## Sn2CrTiO8 (space group Immm)
DFT-PBEsol results
polycrystalline Poisson's ratio ν (Hill average): 0.302
v_L (polycrystal): 7.694 km s⁻¹
transverse elastic wave velocity in the polycrystal: 4.097 km s⁻¹
Θ_D (elastic): 612.5 K

## Al2BiLaO6 (space group I4mm)
DFT-r2SCAN results
remark: doubtful: the cell and its end members may not have kept one structure
mixing enthalpy with respect to P4mm BiAlO3 and P4mm LaAlO3: 11.25 meV/atom

## In2Ni4Rh2BC (space group I4/mmm)
SevenNet-l3i5 (machine-learned potential) results
lowest optical phonon frequency at Γ (imaginary shown as negative): 17.02 cm-1

## Zn3BeSeTe3 (space group Amm2)
DFT-r2SCAN results
E_f: -0.60 eV atom⁻¹

## AgCuBa2Ge6 (space group Amm2)
PET-MAD-S 1.6 (machine-learned potential) results
polycrystalline shear modulus in the Voigt-Reuss-Hill approximation: 27.74 GPa
modulus of elasticity (Hill average): 72.40 GPa
largest normal-mode wavenumber at the simulation cell's Brillouin-zone center: 197.3 cm-1
mixing enthalpy with respect to I4mm BaCuGe3 and I4mm BaAgGe3: -5.101 meV/atom
polycrystalline Poisson's ratio ν (Hill average): 0.305
v_L (polycrystal): 3.865 km s⁻¹

## NiHg (space group Pm-3m), -0.75% equibiaxial strain in (001)
PET-MAD-S 1.6 (machine-learned potential) results
remark: without LO-TO splitting
ω_max(Γ): 178 cm-1

## AlIn3NSb3 (space group Amm2), shear strain of +3% between the [010] and [001] directions
DFT-r2SCAN results
remark: without LO-TO splitting
ω_max(Γ): 448 cm-1

## ZrTeS4 (space group P2/m), shear strain of +1.8% between the [100] and [010] directions
DFT (LDA) results
lowest optical phonon frequency at Γ (imaginary shown as negative): 54.96 cm-1

## CaSrTe2 (space group R-3m)
DFT-r2SCAN results
polycrystalline shear modulus in the Voigt-Reuss-Hill approximation: 24.12 GPa
modulus of elasticity (Hill average): 59.56 GPa
stiffness matrix element C11: 67.45 GPa
stiffness matrix element C12: 19.31 GPa
stiffness matrix element C13: 25.18 GPa

## Ti3Hf2N4 (space group P-3m1)
DFT-PBEsol results
remark: without LO-TO splitting
ω_max(Γ): 569 cm-1

## In2AgNaS2Te2 (space group C2)
DFT-r2SCAN results
volume: 29.9 Å³ per atom

## ZrSi2 (space group Cmcm), -3% uniaxial strain along [100]
DFT-r2SCAN results
distance from silicon to the furthest atom in its first coordination sphere: 2.957 Å
average strain perpendicular to the loading direction: 0.854 %

## GaB3P4 (space group Cm)
DFT (LDA) results
K_0: 143 GPa

## CuRuWNb (space group Pmm2)
r2SCAN+SOC results
volume: 14.7 Å³ per atom

## Al3GaIn4As8 (space group I-4m2), keeping the In4GaAl3Sb8 lattice
DFT-r2SCAN results
calculated bandgap: 0.00 eV

## InCaCsBr2Cl4 (space group C2)
DFT-PBEsol results
Θ_D (elastic): 123.1 K

## Ti2AuAs3 (space group P-4m2)
DFT (LDA) results
E_f: -0.58 eV atom⁻¹

## BeS (space group P-3m1)
PBEsol+D3(BJ) results
lowest optical phonon frequency at Γ (imaginary shown as negative): 166.0 cm-1

## SnAlLa (space group P-6m2)
SCAN results
volume: 26.5 Å³ per atom

## CaHfPt2 (space group P4/mmm)
WC results
volume: 19.7 Å³ per atom

## CdHgZnTe3 (space group Pmm2)
Stillinger-Weber (force field) results
remark: without LO-TO splitting
ω_max(Γ): 260 cm-1

## BaNbNO2 (space group P4mm)
PBEsol+DMFT results
calculated bandgap: 2.13 eV
expt.: BaNbNO2 (Pm-3m): band gap = 2.0 eV (powder, diffuse reflectance)

## NiRuCaO6 (space group P312), keeping the BaRuNiO6 lattice
PBEsol+SOC results
density of states N(E) averaged over approximately E_F ± 0.2 eV: 0.443 states/eV per atom
largest atomic spin magnetic moment: 1.078 μB
largest single-atom μ_orb (magnitude): 0.054 μB

## Mo4TiNb (space group P3m1)
DFT-r2SCAN results
Drude plasma energy ħω_p averaged over directions: 6.132 eV
Drude ħω_p (ab-plane component): 6.300 eV
ω_p ∥ c: 5.780 eV
direction-averaged ρλ: 8.632 10⁻¹⁶ Ω m²
basal-plane ρλ: 8.111 10⁻¹⁶ Ω m²
out-of-plane (c-axis) ρλ product: 9.906 10⁻¹⁶ Ω m²